Simulation summary

At the r2SCAN+SOC level, cubic VFe3 (Pm-3m, #221) (under uniaxial strain of +0.5% in the [111] direction) (remark: doubtful) shows a magnetization M of 1.19 μB per atom.
At the HSE06 level, La6SbPSe4 (C2/m) (on the lattice of La6AsPSe4) shows a density of states within about 0.4 eV of the Fermi energy of 0.367 states/eV per atom.
According to PBEsol, tetragonal HfPtPdCu (I-4m2, #119) ((001) in-plane biaxial strain of +2.4%) has a wavenumber of the lowest-lying optical phonon at the Brillouin zone centre (negative if imaginary) of 123.1 cm⁻¹.
At the rVV10 level, rhombohedral Cd3GeI8 (R-3m, #166) ((0001) in-plane biaxial strain of -0.5%) shows a wavenumber of the lowest-lying optical phonon at the Brillouin zone centre (negative if imaginary) of 33.91 cm⁻¹.
According to r2SCAN+rVV10+SOC, Ta3S2 (I4/mmm) has a mean atomic volume of 17.4 A^3/atom. Measurements on Ta3S2 (Aem2) find a volume of 18.05 Å³/atom (diffraction).
According to PBEsol+D3, B3AlP3As (Pmm2) has a density of states within about 0.2 eV of the Fermi energy of 0.063 states/eV per atom.
According to r2SCAN, cubic niobium-tin (under uniaxial strain of +2% in the [111] direction) (remark: without LO-TO splitting) has a highest phonon wavenumber at q = 0 (without LO–TO splitting) of 211 cm⁻¹.
At the PBEsol level, ZnSiAs2 (R3m) (at 6 GPa) shows a wavenumber of the lowest-lying optical phonon at the Brillouin zone centre (negative if imaginary) of 52.66 cm⁻¹.
At the PBEsol level, trigonal CaYCo2Ge2 (P-3m1, #164) shows a wavenumber of the lowest-lying optical phonon at the Brillouin zone centre (negative if imaginary) of 103.4 cm⁻¹.
According to r2SCAN, TaCo2As2 (P-3m1) has a mean atomic volume of 14.7 A^3/atom.
At the WC level, rhombohedral Sr2PtSe (R-3m, #166) shows a computed energy band gap of 1.10 eV.
At the r2SCAN level, cubic LiTaPtZn (F-43m, #216) shows a mass per unit volume of 12.87 g/cm³, a mean nearest-neighbor separation of 2.658 Å, a unit cell dimension a of 6.139 Å and an average distance from the Ta site to its 8 nearest neighbors of 2.658 Å.
At the HSE06 level, cubic LiTiRhPb (F-43m, #216) (+1% strain along [001], no Poisson relaxation) shows a computed energy band gap of 1.42 eV.
At the PBEsol level, RuAl2 (I4/mmm) (+2.25% uniaxial strain along [001]) shows a mean atomic volume of 13.8 A^3/atom.
At the r2SCAN level, rhombohedral Be2Zn3SSe4 (R3m, #160) (under 4 GPa) shows a mean atomic volume of 18.9 A^3/atom.
At the OFR2 level, tetragonal Au2CdGeTe4 (I-42m, #121) shows a formation energy from the elements of -0.11 eV atom⁻¹.
According to PET-OMat-S (machine-learned potential), tetragonal SrCa2LaIr (P4/mmm, #123) has a formation energy from the elements of -0.30 eV atom⁻¹.
According to r2SCAN+rVV10, tetragonal ordered ZnS0.2Te0.8 (I-4, #82) has a computed energy band gap of 1.88 eV.
At the r2SCAN level, tetragonal ordered Hf0.25Zr0.75H2 (I4/mmm, #139) shows a formation energy from the elements of -0.62 eV atom⁻¹.
According to r2SCAN+rVV10, trigonal SrCdS2O8 (P-3m1, #164) has a CBM effective mass of 0.59 m_e.
According to PBEsol0, rhombohedral ordered AlP0.6Sb0.4 (R3m, #160) has a computed energy band gap of 1.32 eV.
According to r2SCAN, rhombohedral calcium cyanamide (R-3m, #166) has a mean atomic volume of 14.6 A^3/atom. Experimentally, it has a volume of 14.54 Å³/atom (diffraction).
According to PBEsol, NaGaSi (P63/mmc) has a computed energy band gap of 0.27 eV.
At the PBEsol+DMFT level, CdMnCr4Se8 (F-43m) shows a max. long-lived d moment (PM state) of 4.759 μ_B and a largest instantaneous d-shell moment m_inst of 4.786 μ_B.